Q: What does HSE06 give for Rb5CuSb2 [R-3m] (on the lattice of K5CuSb2)?
A: The theoretical min. direct gap is 1.990 eV.

Task: estimate the LDA result for Sn3S2Se4 [P3m1].
Answer: theoretical min. direct gap 0.812 eV

Task: estimate the DD-r²SCANH+SOC result for KHCl2 [R-3m] (on the lattice of TlHCl2).
Answer: theoretical min. direct gap 9.164 eV

Task: estimate the HSE06 result for Ag3AuSe2 [R32] (-2% uniaxial strain along [11-20]).
Answer: theoretical min. direct gap 1.131 eV, E_strain 0.735 meV/atom and tension-positive uniaxial stress -0.508 GPa
Measurements on unstrained Ag3AuSe2 (I4132) find a band gap of 0.9 eV (powder, diffuse reflectance).

Q: What does r²SCAN give for RhAsSe [P213] (at 5 GPa)?
A: The theoretical min. direct gap is 1.606 eV.

Q: What does r²SCAN give for TiO2 [Pmmn]?
A: The theoretical min. direct gap is 3.482 eV.
In the lab, TiO2 (anatase, I41/amd) shows a smallest direct gap of 3.5 eV.

Task: estimate the vdW-DF-cx result for Mg3Te2S [Cc] (at 0.5 GPa).
Answer: theoretical min. direct gap 2.419 eV

Q: What does LAK give for CsAgTe [P63/mmc]?
A: The theoretical min. direct gap is 0.969 eV.

Q: What does r²SCAN0 give for AgAlS2 [P42/m]?
A: The theoretical min. direct gap is 4.959 eV.
When AgAlS2 (chalcopyrite, I-42d) is measured, the band gap is 3.13 eV.

Task: estimate the HSE06 result for Hf2ZrS6 [Cm] (+1% uniaxial strain along [100]).
Answer: theoretical min. direct gap 1.952 eV, E_strain 0.629 meV/atom and tension-positive uniaxial stress 0.861 GPa

Task: estimate the GW (G0W0@r²SCAN) result for Cd2Hg2ZnS5 [R3m].
Answer: theoretical min. direct gap 1.032 eV

Task: estimate the TPSS result for Mg3N2 [R-3c].
Answer: theoretical min. direct gap 1.330 eV
Experiment gives Mg3N2 (Ia-3) a band gap of 2.8 eV.

Task: estimate the r²SCAN+D3(BJ) result for BiHBr2 [P63/mmc] (on the lattice of YHBr2).
Answer: theoretical min. direct gap 1.227 eV

Task: estimate the GW (G0W0@HSE06) result for SiP [R-3m] (at 1.5 GPa).
Answer: theoretical min. direct gap 2.818 eV
In the lab, SiP (Cmc21) at ambient pressure shows a band gap of 1.71 eV.

Task: estimate the WC result for TiPtSi [F-43m].
Answer: theoretical min. direct gap 1.775 eV

Q: What does HSE06 give for Cd3SeTe2 [P63mc]?
A: The theoretical min. direct gap is 1.141 eV.

Q: What does HSE06 give for SnTiO3 [P21/m] (+2.4% biaxial strain in the (010) plane)?
A: The theoretical min. direct gap is 3.319 eV.

Task: estimate the r²SCAN result for K2GaScO4 [P2/m].
Answer: theoretical min. direct gap 3.932 eV

Task: estimate the DD-RSH-CAM result for SiO2 [Ibam] (-1.2% uniaxial strain along [100]).
Answer: theoretical min. direct gap 11.03 eV
Experimentally, unstrained SiO2 (P42/mnm) has an optical gap of 8.75 eV (single crystal, 290 K, optical absorption threshold).

Task: estimate the LAK result for Cs2HgGeS4 [C2] (on the lattice of Cs2HgSnS4).
Answer: theoretical min. direct gap 2.489 eV

Task: estimate the vdW-DF-cx result for ordered Sc0.2Ga0.4Al0.4N [R3m] (+0.5% biaxial strain in the (0001) plane).
Answer: theoretical min. direct gap 2.632 eV

Task: estimate the M06-SX result for Cd2ZnSSe2 [P3m1].
Answer: theoretical min. direct gap 1.694 eV

Task: estimate the r²SCAN result for ZnAlNO [Pca21].
Answer: theoretical min. direct gap 2.744 eV

Q: What does DD-RSH-CAM+SOC give for ordered Hf0.75Ti0.25O2 [C2/m] (on the lattice of Hf3ZrO8)?
A: The theoretical min. direct gap is 5.322 eV.

Q: What does DD-r²SCANH give for Ti3Si4C7 [R3m] (+1% biaxial strain in the (10-10) plane)?
A: The theoretical min. direct gap is 1.893 eV.

Task: estimate the PBEsol result for HfSeH2 [I4mm].
Answer: theoretical min. direct gap 1.538 eV

Task: estimate the vdW-DF3-opt2 result for Sr3P2 [P-3m1].
Answer: theoretical min. direct gap 1.121 eV

Task: estimate the rVV10 result for ZrS2 [R-3m] (+1% biaxial strain in the (0001) plane).
Answer: theoretical min. direct gap 1.336 eV

Task: estimate the PBEsol result for NaLa2C3O9F [P-6m2].
Answer: theoretical min. direct gap 3.653 eV

Q: What does DD-r²SCANH+SOC give for CaGaH5 [P21]?
A: The theoretical min. direct gap is 5.009 eV.

Q: What does CAM-B3LYP give for NaAlSe2 [R-3m]?
A: The theoretical min. direct gap is 5.772 eV.

Task: estimate the LDA result for HfSi2C3 [Pmm2].
Answer: theoretical min. direct gap 0.801 eV